First-principles data

| Crystal | Symmetry | Theory | Average volume per atom [Å^3/atom] | measured |
|---|---|---|---|---|
| Ti₃TaSi₄ | Pmmm | PET-OMat-S (machine-learned potential) | 15.0 | - |
| zinc monoantimonide | P6/mmm | PBEsol | 22.8 | ZnSb (Pbca): volume = 24.41 Å³/atom (diffraction) |